{"compound": "MgLa2", "space_group": "P4/mmm, #123", "method": "HSEsol", "computed bandgap [eV]": 0.00}
{"compound": "(100)-oriented FeRh2Ge surface", "space_group": "I4/mmm, #139", "system": "d_slab = 7.9 Å", "method": "HSE06 hybrid DFT", "computed bandgap [eV]": 0.00}
{"compound": "(100)-oriented potassium orthovanadate surface", "space_group": "I-42m, #121", "system": "d_slab = 5.6 Å", "method": "HISS", "computed bandgap [eV]": 4.54}
{"compound": "(100)-oriented Zn2Ga2Al3 surface", "space_group": "C2/m, #12", "system": "d_slab = 11.4 Å", "method": "BLYP", "computed bandgap [eV]": 0.00}
{"compound": "La2Ni4Sb2CN", "space_group": "C2/m, #12", "method": "HSE03", "computed bandgap [eV]": 0.00}
{"compound": "(001)-oriented molybdenum surface", "space_group": "Pm-3n, #223", "system": "d_slab = 3.1 Å", "method": "r²SCAN+SOC", "computed bandgap [eV]": 0.00, "measured": "bulk Mo (phase not stated): band gap 0 eV (a metal, no gap)"}
{"compound": "barium hafnium sulfide", "space_group": "Cmcm, #63", "method": "DFT-LDA", "computed bandgap [eV]": 0.30}
{"compound": "CoAuIn", "space_group": "P3m1", "system": "(11-20) surface, 6.7 Å film", "method": "HSE06 hybrid DFT", "computed bandgap [eV]": 0.00}
{"compound": "(100)-oriented Zr2Ni2Ag surface", "space_group": "P4/mbm, #127", "system": "d_slab = 10.5 Å", "method": "DFT (PBEsol)", "computed bandgap [eV]": 0.00}
{"compound": "HoFe2B2", "space_group": "I4/mmm", "method": "HSE06 hybrid DFT", "computed bandgap [eV]": 0.00}
{"compound": "ScRuNiZn", "space_group": "F-43m, #216", "method": "HSE06 hybrid DFT", "computed bandgap [eV]": 0.00}
{"compound": "LaRhGa", "system": "thin film exposing the (10-10) face, thickness: approx. 12 Å, indexing: ordered cell, substitution: Nd for outermost La", "method": "DFT (PBEsol)", "computed bandgap [eV]": 0.00}
{"compound": "(001)-oriented germanium ditelluride surface", "space_group": "C2/c, #15", "system": "d_slab = 17.2 Å", "method": "HSE12s", "computed bandgap [eV]": 0.90, "measured": "GeTe2 (phase not stated): optical gap 0.81 eV (film, annealed at 120 °C, partly crystallised, Tauc plot)"}
{"compound": "platinum disulfide", "space_group": "Pbca, #61", "method": "HSE06 hybrid DFT", "computed bandgap [eV]": 1.97, "measured": "PtS2 (P-3m1): band gap 0.95 eV"}
{"compound": "Cs2KRbIn4O4", "space_group": "P1", "method": "SOGGA", "computed bandgap [eV]": 0.65}
{"compound": "Ni4SnGeS8", "space_group": "F-43m, #216", "method": "r2SCAN meta-GGA", "computed bandgap [eV]": 0.00}
{"compound": "(10-11)-oriented WPd4 surface", "space_group": "R-3m, #166", "system": "d_slab = 7.1 Å", "method": "HSE12s", "computed bandgap [eV]": 0.00}
{"compound": "Au4InSn2", "space_group": "Pbam", "system": "(010) surface, 10.4 Å film", "method": "HSE06 hybrid DFT", "computed bandgap [eV]": 0.00}
{"compound": "K4Pt2TeSe3", "space_group": "Cm, #8", "method": "r2SCAN meta-GGA", "computed bandgap [eV]": 1.10}
{"compound": "titanium monosulfide", "space_group": "P63/mmc, #194", "method": "HSE06 hybrid DFT", "computed bandgap [eV]": 0.00}
{"compound": "(110)-oriented Sc5SiS4 surface", "space_group": "I4/m, #87", "system": "d_slab = 11.6 Å", "method": "HSE06 hybrid DFT", "computed bandgap [eV]": 0.00}
{"compound": "(100)-oriented KCdAs surface", "space_group": "P4/nmm, #129", "system": "d_slab = 9.0 Å", "method": "r2SCAN meta-GGA", "computed bandgap [eV]": 0.65}
{"compound": "In4PAs3", "space_group": "R-3m, #166", "method": "HSE06 hybrid DFT", "computed bandgap [eV]": 0.00}
{"compound": "CoIn2", "space_group": "Fddd", "method": "HSEsol", "computed bandgap [eV]": 0.00}
{"compound": "(100)-oriented AgIn surface", "space_group": "P21/m, #11", "system": "d_slab = 6.5 Å", "method": "DFT (PBEsol)", "computed bandgap [eV]": 0.00}
{"compound": "ZrAuGa", "space_group": "F-43m, #216", "method": "DFT (PBEsol)", "computed bandgap [eV]": 0.62}
{"compound": "Ba6PtNi", "space_group": "P-31c", "method": "HSE06 hybrid DFT", "computed bandgap [eV]": 0.00}
{"compound": "CoMg3In", "space_group": "P4/mmm, #123", "method": "rVV10", "computed bandgap [eV]": 0.00}
{"compound": "MnFe4", "space_group": "R-3m, #166", "method": "WC", "computed bandgap [eV]": 0.00}
{"compound": "HfPd2Sn", "system": "thin film exposing the (110) face, thickness ≈ 9 Å, Ti substituted for the outermost Hf", "method": "r2SCAN meta-GGA", "computed bandgap [eV]": 0.00}
{"compound": "(010)-oriented MnP-type tungsten phosphide surface", "space_group": "Pnma, #62", "system": "d_slab = 9.7 Å", "method": "HSE06 hybrid DFT", "computed bandgap [eV]": 0.00, "measured": "bulk WP (Pnma): band gap 0 eV (a metal, no gap)"}
{"compound": "(001)-oriented Ti2Ga surface", "space_group": "Cmcm, #63", "system": "d_slab = 4.5 Å", "method": "DFT-LDA", "computed bandgap [eV]": 0.00}